1. ScAlO3 (#8): PBEsol hole mass (harmonic mean over directions) 3.247 m_e
2. CuNiInSb (#6), m/n superlattice, m = 1, n = 1: LDA volume 16.3 Å³ per atom
3. Mg2LiAu (R-3m), 4 + 4 superlattice: PBEsol calculated band gap 0.00 eV
4. Cs2AgBi (#63): PW91 calculated band gap 0.77 eV
5. K2TlInO2Se2 (#25), m/n superlattice, m = 2, n = 2: PBEsol volume 26.2 Å³ per atom
6. WSSe (#187): PBE+D3(BJ) formation energy -0.74 eV per atom
7. Ca3La3Pb2 (#166), m/n superlattice, m = 2, n = 2: PBEsol density of states within about 0.4 eV of the Fermi level 0.836 states/eV per atom
8. BaSrTiRuO6 (#123), m/n superlattice, m = 2, n = 2: LDA (remark: doubtful) magnetic moment 0.01 μB per atom
9. Y2HfTiC8 (#47), m/n superlattice, m = 1, n = 1: SevenNet-0 (machine-learned potential) formation energy 0.07 eV per atom
10. Ga4N2AsP (#6), m/n superlattice, m = 1, n = 1: optB88-vdW density of states within about 0.4 eV of the Fermi level 0.067 states/eV per atom
11. InSe, nanosheet, bilayer, 180° twist, Se above a hollow site: PBE+D4 ionization energy 5.60 eV
12. Sb2Se3, nanosheet: r²SCAN+D3(BJ) ionization energy 5.57 eV
13. CuAuAgIn (#123), m/n superlattice, m = 1, n = 1: WC volume 16.7 Å³ per atom
14. MgCdZn2S4 (#156), m/n superlattice, m = 1, n = 1: MACE-MPA-0 (machine-learned potential) volume 22.4 Å³ per atom
15. SnS2, nanosheet, 180°-twisted bilayer with S directly above non-interfacial S: PBE+D3(BJ) electron affinity 5.25 eV
16. Pb3CdS4 (#166): PET-OMat-S (machine-learned potential) elastic constant C44 25.98 GPa, highest zone-centre vibration of the computed cell 235.8 cm⁻¹, Poisson's ratio (Hill average) 0.341, longitudinal speed of sound in a polycrystal 3.412 km/s, transverse speed of sound in a polycrystal 1.678 km/s, elastic Debye temperature 190.8 K
17. TiNbTa2Si8 (C222), 1 + 1 superlattice: PBE density 6.901 g/cm³, mean distance to the nearest neighbour 2.552 Å, lattice constant a 4.807 Å, lattice constant b 8.390 Å, lattice constant c 8.680 Å, mean distance from Ti to its 14 nearest neighbours 2.860 Å
18. ZrTiSi2 (#11): r2SCAN volume 16.3 Å³ per atom
19. SrCaFe2O4 (#123), m/n superlattice, m = 1, n = 1: PBEsol density of states within about 0.4 eV of the Fermi level 0.448 states/eV per atom, spin polarisation near the Fermi level -57.40 %, largest spin moment on one atom 2.677 μB
20. BiSbSe3, nanosheet: LDA calculated smallest direct gap 1.023 eV
21. MnFeCo2Pt2Ni2 (#123), m/n superlattice, m = 2, n = 2: PET-OMat-S (machine-learned potential) volume 12.5 Å³ per atom
22. Cd2AsCl (#156): PBEsol formation energy -0.32 eV per atom
23. 3R-WSe2: PBE+D3(BJ) density 9.514 g/cm³, mean distance to the nearest neighbour 2.536 Å, lattice constant a 3.285 Å, lattice constant c 19.14 Å, mean distance from Se to its 3 nearest neighbours 2.536 Å; vs observed: WSe2 (hexagonal, P63/mmc): density = 9 g/cm³
24. C15 ZrV2 (Fd-3m): PET-OMat-S (machine-learned potential) formation energy 0.04 eV per atom
25. SnBiSbTe4, nanosheet, bilayer, parallel stacking, Te above subsurface Te: HSE06@PBE (remark: doubtful) electron affinity 4.18 eV
26. Mo2S3Se (#156): PBE+D3(BJ) electron effective mass 0.57 electron masses
27. Ta6BSi2 (#189): LDA calculated band gap 0.00 eV
28. AgCuNiSn (#6): PBEsol calculated band gap 0.00 eV
29. MgZnO2 (#156), m/n superlattice, m = 2, n = 2: PBE density 4.112 g/cm³, mean distance to the nearest neighbour 1.996 Å, lattice constant a 3.298 Å, lattice constant c 10.44 Å, mean distance from Zn to its 4 nearest neighbours 2.008 Å, mean distance from Mg to its 4 nearest neighbours 1.991 Å
30. hcp Hf (P63/mmc): PBE volume 22.4 Å³ per atom; vs observed: volume = 22.38 Å³/atom (diffraction)
31. ScGaInN3 (#7), m/n superlattice, m = 2, n = 2: PBE (remark: doubtful: the cell isn't fully relaxed) hole mass (harmonic mean over directions) 0.523 m_e
32. rutile VO2: SevenNet-0 (machine-learned potential) volume 10.4 Å³ per atom; vs observed: volume = 9.77 Å³/atom (diffraction)